DFT results

compound, space group, system, theory, remark, result, experiment
Ba2MgIrO6, Fm-3m, -, DFT (r2SCAN), -, mass per unit volume 7.38 g/cm^3; cohesion energy 5.31 eV per atom, -
Mg2NiRu3Sn2, R3m, -, DFT (r2SCAN), -, bulk modulus (K) 163 GPa; shear modulus G 90 GPa; tensile modulus 227 GPa, -
K₂Cu₃CoO₆, "R3̄m, No. 166", -, DFT (r2SCAN), the magnetic order is undecided, magnetic moment 0.17 Bohr magnetons per atom, -
LaEuAl₂O₆, "Imm2, No. 44", -, DFT (r2SCAN), -, mass per unit volume 6.86 g/cm^3; energy above the convex hull of competing phases 15 meV/atom; cohesion energy 6.47 eV per atom; N(E_F) 0.08 per eV per atom, -
NbKrBr₅, "P1̄, No. 2", -, r²SCAN+rVV10, -, shear modulus G 5 GPa; tensile modulus 14 GPa, -
FeVCl2F4, P42nm, -, r²SCAN+U, -, spin polarisation of the current along its most favourable direction 0.0 %; largest altermagnetic band splitting 0.00 eV; mean altermagnetic spin-splitting energy ⟨ΔE⟩ 0.000 eV; E(lowest non-altermagnetic order) − E(lowest altermagnetic order) -9.3 meV per magnetic atom, -
NiVOF₅, "P1̄, No. 2", -, r²SCAN+U+rVV10, -, max. atomic moment 1.73 μB; energy gain of the FM state over the most stable alternative spin configuration -3 meV per magnetic atom, -
MgSO₃·6H₂O, "R3, No. 146", -, r²SCAN+rVV10, -, mass per unit volume 1.78 g/cm^3; energy above the convex hull of competing phases 17 meV/atom; cohesion energy 3.85 eV per atom, "density = 1.723 g/cm³ (hexagonal, calculated crystallographic density)"
RbAgBi₂Se₄, "R3̄m, No. 166", -, hybrid DFT (HSE06), -, theoretical direct band gap 1.64 eV, -
Mn₂Rh₂N, "I4/mmm, No. 139", -, DFT-PBE, -, max. atomic moment 2.47 μB; magnetization 0.00 T; Fermi-level spin polarization magnitude 0.0 %; energy gain of the FM state over the most stable alternative spin configuration -139 meV per magnetic atom, -
RbLiTeO₄, "P2₁/m, No. 11", -, r²SCAN+rVV10, -, bulk modulus B 58 GPa, -
scheelite-type lutetium orthoarsenate, -, -, r²SCAN+rVV10, -, average volume per atom 11.1 Å³/atom, LuAsO4 (I41/amd): volume = 12.53 Å³/atom (diffraction)
CaBiF₇, "C2/c, No. 15", -, DFT (r2SCAN), -, magnetic moment 0.00 Bohr magnetons per atom, -
Li3Mo5N8, P2/m, no spin, DFT (r2SCAN), -, formation energy -0.73 eV per atom, -
RhSi₅C₄, "P4̄m2, No. 115", -, DFT-PBE, -, formation energy -0.07 eV per atom, -
ZnPdF₆, "P2₁/c, No. 14", -, r²SCAN+rVV10, -, mass per unit volume 4.74 g/cm^3; energy above the convex hull of competing phases 49 meV/atom; cohesion energy 3.31 eV per atom, "ZnPdF6 (LiSbF6 type, R-3): density = 4.9 g/cm³ (X-ray)"
KMoP2Se7, C2, -, DFT (r2SCAN), -, max. atomic moment 2.02 μB; magnetization 0.00 T; energy gain of the FM state over the most stable alternative spin configuration -26 meV per magnetic atom, -
PtI₃Cl, "P1̄, No. 2", -, hybrid DFT (HSE06), -, theoretical E_g 0.98 eV, -
HBO₂ (metaboric acid), "Pmn2₁, No. 31", -, hybrid DFT (HSE06), -, average volume per atom 6.6 Å³/atom, HBO2 (P21/c): volume = 8.87 Å³/atom (diffraction)
Fe4Co2NiIr, P4/mmm, -, DFT (r2SCAN), -, max. atomic moment 3.18 μB, -
LaYNi₂O₆, "R3, No. 146", -, r²SCAN+U, -, mass per unit volume 6.65 g/cm^3; energy above the convex hull of competing phases 35 meV/atom, -
Pb2InO3Br, P2221, -, r²SCAN+rVV10, -, mass per unit volume 8.21 g/cm^3; energy above the convex hull of competing phases 80 meV/atom; cohesion energy 4.11 eV per atom, -
Tl₃CrO₄, "Imm2, No. 44", -, r²SCAN+U, -, magnetic moment 0.12 Bohr magnetons per atom, -
CsTlTa₂S₆, "Cm, No. 8", -, DFT (r2SCAN), -, magnetic moment 0.00 Bohr magnetons per atom, -
RbAuC8, P3m1, -, r²SCAN+rVV10, -, mass per unit volume 3.91 g/cm^3; energy above the convex hull of competing phases 106 meV/atom; cohesion energy 6.59 eV per atom; N(E_F) 0.01 per eV per atom, -
LiOH·4H₂O, "Cm, No. 8", -, r²SCAN+D4, -, theoretical E_g 5.24 eV, -
CsCd₂Se₃, "C2, No. 5", -, r²SCAN+rVV10, -, mass per unit volume 5.01 g/cm^3; energy above the convex hull of competing phases 50 meV/atom; cohesion energy 2.79 eV per atom, -
defect chalcopyrite mercury indium selenide, -, -, hybrid DFT (HSE06), -, theoretical direct band gap 1.45 eV, band gap = 1.45 eV
RbTlBr₂, "R3̄m, No. 166", -, r²SCAN+rVV10, -, mass per unit volume 4.91 g/cm^3; energy above the convex hull of competing phases 23 meV/atom; cohesion energy 2.98 eV per atom, -
Na₃CaBiO₅, "P1̄, No. 2", -, DFT (r2SCAN), -, theoretical E_g 2.01 eV, -
LaAg₂, "P6/mmm, No. 191", -, DFT (r2SCAN), -, magnetic moment 0.00 Bohr magnetons per atom, -
K₂CuO₃, "Cmcm, No. 63", -, DFT (r2SCAN), -, formation energy -0.96 eV per atom, -